Within PBE, HfS8Ti2Zr in Cmm2 is found to have a cell volume per atom of 21.5 Å³ per atom.
Co2O7Si2 in C2/c was studied in r2SCAN, where its net spin moment equals 0.00 Bohr magnetons per atom.
In the lab, unstrained SnO2 (P42/mnm) shows a band gap of 3.6 eV (bulk). rutile SnO2 in P42/mnm (+2.4% biaxial strain in the (110) plane) was studied in HSEsol, where its calculated smallest valence-to-conduction band gap at the same k-point equals 2.159 eV.
In experiments on CoFe (Pm-3m), the volume is 11.66 Å³/atom (diffraction). B2 CoFe in Pm-3m was studied in r²SCAN+rVV10, where its cell volume per atom equals 11.3 Å³ per atom.
Within r2SCAN, C5HfNb2Ta2 in Imm2 (remark: doubtful: it includes the strain energy of another functional's geometry) is found to have an E_form of -0.78 eV/atom.
Within optB88-vdW, Se8Sn2TiZr in P2/m (keeping the ZrTiSn2S8 lattice) is found to have a calculated band gap of 0.00 eV.
When GaN (wurtzite, P63mc) is measured, the bulk modulus is 187 GPa (bulk material, high-pressure X-ray diffraction). Within GFN1-xTB (tight binding), beta-gallium mononitride is found to have a bulk elastic modulus of 97 GPa.
Na3Cr3VO8 in C2/m was studied in PBE+U, where its net spin moment equals 0.13 Bohr magnetons per atom.
F6GaLiPd in P-31c ((0001)-plane biaxial strain: -1%) was studied in PBEsol, where its average DOS within approximately ±0.4 eV of the Fermi level equals 0.556 states/eV per atom, its strain energy per atom equals 1.015 meV/atom and its ⟨σ∥⟩ (tension positive) equals -1.108 GPa.
Within MACE-MPA-0 (machine-learned potential), siderite (iron(II) carbonate) (+6.75% shear, axes [1-100] and [0001]) is found to have a strain energy per atom of 3.555 meV/atom and a shear stress of 1.723 GPa.
CoNi2Si in Fm-3m was studied in PBEsol, where its softest optical mode frequency at q = 0 (negative if unstable) equals 185.9 cm-1.
Measurements on W2B (tetragonal C16 CuAl2-type, I4/mcm) find a formation enthalpy of -65.3 kJ/mol, or -0.226 eV/atom (298 K). tungsten hemiboride in Pbcn was studied in PET-OMat-S (machine-learned potential), where its E_form equals -0.10 eV/atom.
HfScB2 in Pmc21 was studied in PET-MAD-S 1.6 (machine-learned potential) (remark: without LO-TO splitting), where its maximum zone-center phonon frequency (no LO-TO splitting) equals 651 cm-1.
CdMg2O6Zn3 in P3m1 (+2% equibiaxial strain in (11-20), other strain components zero) was studied in PBE, where its calculated smallest valence-to-conduction band gap at the same k-point equals 0.968 eV.
MoN5Ti4 in C2/m ((001)-plane biaxial strain: -2%) was studied in PET-OMAD-S (machine-learned potential), where its cell volume per atom equals 9.2 Å³ per atom.
Within r2SCAN, CdS6Sn5 in Pm ((010)-plane biaxial strain: +1.5%) is found to have a CBM effective mass of 0.33 m₀.
Within LDA, O8Sn7Zn in Cm (+2% axial strain in the [100] direction) is found to have a CBM effective mass of 0.46 m₀.
Within PBEsol, IrPt3Ge2Si2 in Pm (remark: doubtful: it includes the strain energy of another functional's geometry) is found to have an E_form of -0.60 eV/atom.
Within revPBE, Ta3SnS6 in P63/mcm is found to have an average DOS within approximately ±0.4 eV of the Fermi level of 0.262 states/eV per atom.
MnNiSSe in Pmc2_1 (ε = +1% along [100], all other strain components zero) was studied in PBEsol, where its calculated band gap equals 0.00 eV.
RbLuSeTe in Pmm2 was studied in PBE, where its E_form equals -1.25 eV/atom.
Within PBE, eta-Cu2In in P6_3/mmc (keeping the Ni2In lattice) is found to have an average DOS within approximately ±0.2 eV of the Fermi level of 0.177 states/eV per atom.
Cs2LiInBr6 in I4/mmm was studied in PBE, where its calculated band gap equals 1.57 eV.
Within SevenNet-0 (machine-learned potential), AgFOSr in P4/nmm (remark: without LO-TO splitting) is found to have a maximum zone-center phonon frequency (no LO-TO splitting) of 365 cm-1.